Simulation summary

Experiment gives In0.5Ga0.5As (alloy, F-43m) a band gap of 0.75 eV. At the vdW-DF level, ordered In$_{0.5}$Ga$_{0.5}$As (space group P3m1) shows a calculated E$_{gap}$ of 0.00 eV.

According to HSE06, Y6InGaC2 (space group Fm-3m) (on the lattice of Y6AlGaC2) has a calculated E$_{gap}$ of 0.00 eV.

When unstrained C (graphite, P63/mmc) is measured, the band gap is 0.0 eV (0 K). At the r2SCAN+rVV10 level, graphite (C) (space group P63/mmc) (+3% biaxial strain in the (0001) plane, other dimensions held) shows a calculated E$_{gap}$ of 0.00 eV.

According to LDA, Ga$_{2}$B$_{2}$N$_{3}$P (space group Pmm2) (at 8 GPa) has a calculated E$_{gap}$ of 0.00 eV.

At the r2SCAN level, BeZn2S2Se (space group P3m1) shows a calculated E$_{gap}$ of 2.58 eV.

At the HSE06@PBE level, cubic perovskite ZrSrO$_{3}$ shows a calculated E$_{gap}$ of 5.25 eV.

As measured, Cs2TeI6 (Fm-3m) has a band gap of 1.5 eV (powder, 300 K, UV-vis absorption). According to HSE06, vacancy-ordered double perovskite Cs$_{2}$TeI$_{6}$ has a calculated E$_{gap}$ of 1.82 eV.

Experiment gives S (Fddd) a band gap of 2.6 eV (300 K). At the WC level, S (space group P3$_{1}$21) shows a calculated E$_{gap}$ of 1.91 eV.

At the LAK level, an atomically thin sheet of BiOI (+3% uniaxial strain along a shortest lattice vector, other dimensions held) shows a calculated E$_{gap}$ of 2.02 eV.

According to LDA, Rh4SnAs (space group R-3m) has a calculated E$_{gap}$ of 0.00 eV.

According to optB88-vdW, ordered Mo$_{0.5}$W$_{0.5}$Te$_{2}$ (space group C2/m) (-1.5% uniaxial strain along [010]) has a calculated E$_{gap}$ of 0.78 eV.

According to HSE06@PBE, an atomically thin sheet of SnPbS$_{2}$ has a calculated E$_{gap}$ of 1.90 eV.